First-principles data

With Boltzmann equation in the hybrid HSE06, we obtain for Zn2SiS2 (#160) (temperature: 300) a mean phonon thermal conductivity at 300 K from Boltzmann transport with the HSE06 hybrid functional of 20.82 W/m·K, a lattice thermal conductivity along the least conductive direction at 300 K (BTE, HSE06) of 18.46 W/m·K, a HSE06 Boltzmann-transport lattice thermal conductivity anisotropy (highest/lowest direction) at 300 K of 1.19, a mode-averaged relative phonon linewidth ⟨Γ/ω⟩ (HSE06 + BTE, 300 K) of 1.50 % and a wave-like tunneling fraction of κ_L at 300 K from the Boltzmann transport equation with HSE06 of 1.01 %. With Boltzmann equation in the hybrid HSE06, we obtain for LuV(BO3)2 (#148) (temperature: 300) (remark: without scattering by spins) a mean phonon thermal conductivity at 300 K from Boltzmann transport with the HSE06 hybrid functional of 10.64 W/m·K, a lattice thermal conductivity along the least conductive direction at 300 K (BTE, HSE06) of 9.53 W/m·K and a HSE06 Boltzmann-transport lattice thermal conductivity anisotropy (highest/lowest direction) at 300 K of 1.17. With Boltzmann equation in the hybrid HSE06, we obtain for ZnCo3S4 (#121) (temperature: 300) (remark: without scattering by spins) a mean phonon thermal conductivity at 300 K from Boltzmann transport with the HSE06 hybrid functional of 48.22 W/m·K, a lattice thermal conductivity along the least conductive direction at 300 K (BTE, HSE06) of 47.15 W/m·K and a HSE06 Boltzmann-transport lattice thermal conductivity anisotropy (highest/lowest direction) at 300 K of 1.03. With Boltzmann equation in the hybrid HSE06, we obtain for cristobalite-type BPO4 (I-4) (temperature: 300) a mean phonon thermal conductivity at 300 K from Boltzmann transport with the HSE06 hybrid functional of 49.63 W/m·K, a κ_L along the lowest-κ_L direction (HSE06, 300 K) of 42.9 W/m·K, a HSE06 Boltzmann-transport lattice thermal conductivity anisotropy (highest/lowest direction) at 300 K of 1.23, a mode-averaged relative phonon linewidth ⟨Γ/ω⟩ (HSE06 + BTE, 300 K) of 0.70 % and a wave-like tunneling fraction of κ_L at 300 K from the Boltzmann transport equation with HSE06 of 0.41 %. Calculations on TlCuCd2Sb2Se4S2 (#82) (temperature: 300) with Boltzmann equation in the hybrid HSE06 yield a mean phonon thermal conductivity at 300 K from Boltzmann transport with the HSE06 hybrid functional of 0.24 W/m·K, a lattice thermal conductivity along the least conductive direction at 300 K (BTE, HSE06) of 0.22 W/m·K, a HSE06 Boltzmann-transport lattice thermal conductivity anisotropy (highest/lowest direction) at 300 K of 1.25, a mean phonon Γ/ω (HSE06, 300 K) of 7.3 % and a relative coherence contribution to the lattice thermal conductivity at 300 K (HSE06) of 58 %. With Boltzmann equation in the hybrid HSE06, we obtain for ZnBe2Te3 (#44) (temperature: 300) a mean phonon thermal conductivity at 300 K from Boltzmann transport with the HSE06 hybrid functional of 21.46 W/m·K, a lattice thermal conductivity along the least conductive direction at 300 K (BTE, HSE06) of 19.00 W/m·K, a HSE06 Boltzmann-transport lattice thermal conductivity anisotropy (highest/lowest direction) at 300 K of 1.31, a mode-averaged relative phonon linewidth ⟨Γ/ω⟩ (HSE06 + BTE, 300 K) of 0.54 % and a wave-like tunneling fraction of κ_L at 300 K from the Boltzmann transport equation with HSE06 of 0.38 %. Experiment gives NiO (Fm-3m) a thermal conductivity of 20 W/(m K) (ceramic, 300 K, 11.5% porosity). With Boltzmann equation in the hybrid HSE06, we obtain for rocksalt NiO (temperature: 300, grain: 20) (remark: without scattering by spins) a mean phonon thermal conductivity at 300 K from Boltzmann transport with the HSE06 hybrid functional of 39.87 W/m·K, a lattice thermal conductivity along the least conductive direction at 300 K (BTE, HSE06) of 39.87 W/m·K, a HSE06 Boltzmann-transport lattice thermal conductivity anisotropy (highest/lowest direction) at 300 K of 1.00 and an average lattice thermal conductivity at 300 K for a grain size of 20 nm (HSE06) of 10.4 W/m·K. Calculations on Li2O (#141) (temperature: 300, grain: 20) with Boltzmann equation in the hybrid HSE06 yield a mean phonon thermal conductivity at 300 K from Boltzmann transport with the HSE06 hybrid functional of 19.56 W/m·K, a lattice thermal conductivity along the least conductive direction at 300 K (BTE, HSE06) of 13.16 W/m·K, a HSE06 Boltzmann-transport lattice thermal conductivity anisotropy (highest/lowest direction) at 300 K of 1.73, a mode-averaged relative phonon linewidth ⟨Γ/ω⟩ (HSE06 + BTE, 300 K) of 1.66 %, a wave-like tunneling fraction of κ_L at 300 K from the Boltzmann transport equation with HSE06 of 3.58 % and an average lattice thermal conductivity at 300 K for a grain size of 20 nm (HSE06) of 10.5 W/m·K. Calculations on GeSi3C4 (#121) (temperature: 300) with Boltzmann equation in the hybrid HSE06 yield a mean phonon thermal conductivity at 300 K from Boltzmann transport with the HSE06 hybrid functional of 194.77 W/m·K, a lattice thermal conductivity along the least conductive direction at 300 K (BTE, HSE06) of 191.34 W/m·K, a HSE06 Boltzmann-transport lattice thermal conductivity anisotropy (highest/lowest direction) at 300 K of 1.03, a mode-averaged relative phonon linewidth ⟨Γ/ω⟩ (HSE06 + BTE, 300 K) of 0.16 % and a wave-like tunneling fraction of κ_L at 300 K from the Boltzmann transport equation with HSE06 of 0.05 %. With Boltzmann equation in the hybrid HSE06, we obtain for CuBO2 (#122) (temperature: 300) a mean phonon thermal conductivity at 300 K from Boltzmann transport with the HSE06 hybrid functional of 8.22 W/m·K, a κ_L along the lowest-κ_L direction (HSE06, 300 K) of 8.10 W/m·K, a HSE06 Boltzmann-transport lattice thermal conductivity anisotropy (highest/lowest direction) at 300 K of 1.03, a mode-averaged relative phonon linewidth ⟨Γ/ω⟩ (HSE06 + BTE, 300 K) of 2.96 % and a wave-like tunneling fraction of κ_L at 300 K from the Boltzmann transport equation with HSE06 of 6.42 %. Calculations on HoIr3O6 (#12) (temperature: 300) with Boltzmann equation in the hybrid HSE06 yield a mean phonon thermal conductivity at 300 K from Boltzmann transport with the HSE06 hybrid functional of 23.09 W/m·K, a κ_L along the lowest-κ_L direction (HSE06, 300 K) of 6.38 W/m·K, a ratio of the largest to the smallest principal lattice thermal conductivity at 300 K calculated with the HSE06 hybrid functional of 5.6, a mean phonon Γ/ω (HSE06, 300 K) of 0.7 % and a wave-like tunneling fraction of κ_L at 300 K from the Boltzmann transport equation with HSE06 of 1.56 %. In experiments on ZnO (P63mc), the thermal conductivity is 60 W/(m K) (300 K). Calculations on zincblende ZnO (temperature: 300, grain: 20) with Boltzmann equation in the hybrid HSE06 yield a mean phonon thermal conductivity at 300 K from Boltzmann transport with the HSE06 hybrid functional of 59.80 W/m·K, a lattice thermal conductivity along the least conductive direction at 300 K (BTE, HSE06) of 59.80 W/m·K, a HSE06 Boltzmann-transport lattice thermal conductivity anisotropy (highest/lowest direction) at 300 K of 1.00, a mode-averaged relative phonon linewidth ⟨Γ/ω⟩ (HSE06 + BTE, 300 K) of 0.82 %, a wave-like tunneling fraction of κ_L at 300 K from the Boltzmann transport equation with HSE06 of 0.66 % and an average lattice thermal conductivity at 300 K for a grain size of 20 nm (HSE06) of 11.9 W/m·K. Calculations on CuBe2AlO4 (#164) (temperature: 300) with Boltzmann equation in the hybrid HSE06 yield a mean phonon thermal conductivity at 300 K from Boltzmann transport with the HSE06 hybrid functional of 86.11 W/m·K, a lattice thermal conductivity along the least conductive direction at 300 K (BTE, HSE06) of 55.56 W/m·K, a HSE06 Boltzmann-transport lattice thermal conductivity anisotropy (highest/lowest direction) at 300 K of 1.83, a mode-averaged relative phonon linewidth ⟨Γ/ω⟩ (HSE06 + BTE, 300 K) of 0.40 % and a wave-like tunneling fraction of κ_L at 300 K from the Boltzmann transport equation with HSE06 of 0.35 %. Experimentally, BN (cubic, F-43m) has a thermal conductivity of 6 W/(cm K), or 600 W/(m K) (polycrystal). With Boltzmann equation in the hybrid HSE06, we obtain for BN (#186) (temperature: 300, grain: 20) a mean phonon thermal conductivity at 300 K from Boltzmann transport with the HSE06 hybrid functional of 85.33 W/m·K, a lattice thermal conductivity along the least conductive direction at 300 K (BTE, HSE06) of 54.36 W/m·K, a HSE06 Boltzmann-transport lattice thermal conductivity anisotropy (highest/lowest direction) at 300 K of 2.71, a mode-averaged relative phonon linewidth ⟨Γ/ω⟩ (HSE06 + BTE, 300 K) of 0.31 %, a wave-like tunneling fraction of κ_L at 300 K from the Boltzmann transport equation with HSE06 of 0.27 % and an average lattice thermal conductivity at 300 K for a grain size of 20 nm (HSE06) of 11.7 W/m·K. With Boltzmann equation in the hybrid HSE06, we obtain for Zn4Sn3O10 (#31) (temperature: 300) a mean phonon thermal conductivity at 300 K from Boltzmann transport with the HSE06 hybrid functional of 18.59 W/m·K, a lattice thermal conductivity along the least conductive direction at 300 K (BTE, HSE06) of 10.10 W/m·K, a HSE06 Boltzmann-transport lattice thermal conductivity anisotropy (highest/lowest direction) at 300 K of 2.85, a mode-averaged relative phonon linewidth ⟨Γ/ω⟩ (HSE06 + BTE, 300 K) of 0.93 % and a wave-like tunneling fraction of κ_L at 300 K from the Boltzmann transport equation with HSE06 of 3.41 %. Calculations on LaBiO4 (#15) (temperature: 300) with Boltzmann equation in the hybrid HSE06 yield a mean phonon thermal conductivity at 300 K from Boltzmann transport with the HSE06 hybrid functional of 2.46 W/m·K, a lattice thermal conductivity along the least conductive direction at 300 K (BTE, HSE06) of 2.11 W/m·K, a HSE06 Boltzmann-transport lattice thermal conductivity anisotropy (highest/lowest direction) at 300 K of 1.36, a mode-averaged relative phonon linewidth ⟨Γ/ω⟩ (HSE06 + BTE, 300 K) of 3.93 % and a wave-like tunneling fraction of κ_L at 300 K from the Boltzmann transport equation with HSE06 of 14.83 %.